First-principles data

trigonal SiGe15 [P3m1, trigonal] ((0001) in-plane biaxial strain of -1%) was studied in GFN1-xTB (tight binding), where its ΔE vs. the undeformed cell equals 2.234 meV/atom and its mean biaxial stress (tension positive) equals -1.482 GPa.

rhombohedral ZnCdSn2O6 [R3, rhombohedral] was studied in MACE-MPA-0 (machine-learned potential), where its V/N equals 13 Å^3/atom.

Within Stillinger-Weber (force field), trigonal Zn6S5Se [P3m1, trigonal] ((0001) in-plane biaxial strain of -1.5%) is found to have a V/N of 20 Å^3/atom.

KScHf2O6 [Amm2] was studied in MACE-MPA-0+D3(BJ) (machine-learned potential) (remark: without LO-TO splitting), where its top zone-centre optical mode equals 802 cm-1.

Within GGA-PBEsol, monoclinic ScInN2 [Pm, monoclinic] (+1.5% axial strain in the [100] direction) is found to have a longest center-to-vertex distance in the N coordination polyhedron of 2.353 Å and an average Poisson strain of -0.345 %.

tetragonal InGaAl2P4 [P-4m2, tetragonal] was studied in GGA-PBE, where its formation energy from the elements equals -0.5 eV atom⁻¹.

Within GGA-PBE, rhombohedral IrCu6Al [R-3m, rhombohedral] ((0001) in-plane biaxial strain of -2%) is found to have a calculated energy gap of 0.0 eV.

forsterite (Mg2SiO4) (at 7.5 GPa) was studied in GGA-PBE, where its calculated smallest valence-to-conduction band gap at the same k-point equals 5.040 eV. Experimentally, Mg2SiO4 (forsterite, Pnma) at ambient pressure has a band gap of 8.7 eV (300 K, normal-incidence specular reflectance).

Co3CdN [Pm-3m] (spins ferromagnetic) was studied in GGA-PBEsol, where its cell length a equals 3.787 Å, its D_calc equals 9.269 g/cc and its mean nearest-neighbour distance equals 2.051 Å. When Co3CdN (Pm-3m) is measured, a = 3.842 Å (powder XRD).

Within GGA-PBEsol, tetragonal Mg2SSe [P-4m2, tetragonal] is found to have a B_0 of 53 GPa.

Within r²SCAN, orthorhombic Ba2ScMn3O7 [Pmmm, orthorhombic] is found to have a largest on-site spin moment of 4.140 Bohr magnetons.

tetragonal NaAgO [I4/mmm, tetragonal] was studied in LAK, where its calculated smallest valence-to-conduction band gap at the same k-point equals 1.746 eV.

Within r²SCAN, TaS4 [P4/mcc] is found to have a B_0 of 79 GPa.

Within GGA-PBEsol, tetragonal Pb5SSe4 [I4/mmm, tetragonal] ((110) in-plane biaxial strain of -0.75%) is found to have a cell length a of 4.276 Å, a cell length c of 30.09 Å, a D_calc of 8.354 g/cc, a mean nearest-neighbour distance of 2.984 Å, a shortest Pb–neighbor distance in the first coordination shell of 2.935 Å and a longest center-to-vertex distance in the Pb coordination polyhedron of 3.053 Å.

Within PBEsol+U, Ba2CuO2Br [R-3m] (on the lattice of Sr2CuO2Br) is found to have a calculated energy gap of 2.8 eV.

Within PET-OMat-S+D3(BJ) (machine-learned potential), monoclinic ScSb3Se2Te4 [Pm, monoclinic] is found to have a V/N of 29 Å^3/atom.